pyrite-type GeN2 (space group Pa-3, #205) | DFT-r2SCAN | cell volume per atom 8.5 A^3/atom
Nb2AlB6 (space group P6/mmm, #191) | DFT-r2SCAN | cell volume per atom 9.0 A^3/atom
chalcopyrite magnesium germanium phosphide | r2SCAN+rVV10 | cell volume per atom 21.9 A^3/atom
FeNi7 (space group P4/mmm) | DFT-r2SCAN | cell volume per atom 10.7 A^3/atom
CaC2-type barium peroxide | DFT-r2SCAN | cell volume per atom 16.6 A^3/atom; vs experimental value: volume = 16.33 Å³/atom (diffraction)
Cu2HgSiTe3Se (space group Cm) | r2SCANh | cell volume per atom 26.5 A^3/atom
Pd15AgSn4 (space group P4/mmm) | DFT-r2SCAN | cell volume per atom 15.9 A^3/atom
Y36Mo5SeO72 (space group P-1, #2) | DFT-r2SCAN | cell volume per atom 13.4 A^3/atom
CsTl4Bi2 (space group Cmmm) | r2SCAN+rVV10 | cell volume per atom 36.1 A^3/atom
CuNi9O10 (space group P-1) | DFT-r2SCAN | cell volume per atom 9.1 A^3/atom
Ag4HgSi2S7 (space group Cc, #9) | DFT-r2SCAN | cell volume per atom 21.8 A^3/atom
In8Ga16Al6SnSiO48 (space group C2, #5), spin-restricted | r2SCANh | cell volume per atom 11.1 A^3/atom